formula  symmetry  experiment  theory  result
IrPb  P63/mmc  -  r2SCAN  compression modulus 144 GPa
BaCsSb  #62  -  r2SCAN+rVV10  density 4.59 g/cm3; decomposition energy ΔEd (compound minus competing phases) -42 meV per atom; cohesive energy of the solid 2.95 eV/atom
Fe3VO6  C2/m  -  r2SCAN+U  largest atom-resolved magnetic moment 3.96 μ_B; magnetic polarization J 0.16 T; Fermi-level spin polarization magnitude 100 %; energy of the lowest non-ferromagnetic order relative to the ferromagnetic state -195 meV per magnetic atom
Cs2F6GaTl  #225  -  HSE06  volume 19.8 Å3/atom
AlMn3  #221  -  r2SCAN  formation enthalpy -0.14 eV/atom
Ca2GaZn3  #194  -  LDA  net magnetization 0.00 μ_B/atom
N3NaSi2  #36  volume = 10.59 Å³/atom (293 K, diffraction)  r2SCAN+rVV10  volume 10.5 Å3/atom
Ag2CrO2  #164  -  r2SCAN+rVV10  formation enthalpy -1.35 eV/atom
C2LiMn6Zn  #44  -  r2SCAN  largest atom-resolved magnetic moment 3.14 μ_B; magnetic polarization J 0.00 T; Fermi-level spin polarization magnitude 0.0 %; energy of the lowest non-ferromagnetic order relative to the ferromagnetic state -15.8 meV per magnetic atom
Cs2PbHgCl6  C2/m  -  r2SCAN+rVV10  net magnetization 0.00 μ_B/atom
Cl6La3Sr4Te4  #166  -  r2SCAN  compression modulus 43 GPa
Bi4CoCuO8  #13  -  r2SCAN  density 8.64 g/cm3; decomposition energy ΔEd (compound minus competing phases) 41 meV per atom; cohesive energy of the solid 4.08 eV/atom
BaCl5Mn  #123  -  r2SCAN+U  volume 29.9 Å3/atom
Pd4RbSrTl2  #10  -  r2SCAN  density 7.88 g/cm3; decomposition energy ΔEd (compound minus competing phases) 53 meV per atom; cohesive energy of the solid 3.23 eV/atom; DOS at EF 0.40 per eV per atom
CaCl6Fe2  #162  -  r2SCAN  formation enthalpy -1.63 eV/atom
Rb3K2I5  C2/m  -  HSE06  theoretical direct gap Eg^dir 4.95 eV